First-principles data

Co4GeSi (P-6m2) was studied in PBEsol, where its density of states N(E) averaged over approximately E_F ± 0.2 eV equals 0.979 states/eV per atom.
As measured, unstrained BN (hexagonal, AA' stacking, P63/mmc) has a highest zone-centre phonon of 1366 cm⁻¹ (Raman spectroscopy). w-BN (P63mc) (+2% biaxial strain in the (0001) plane) was studied in r²SCAN (remark: without LO-TO splitting), where its highest Γ-point phonon frequency equals 1120 cm-1.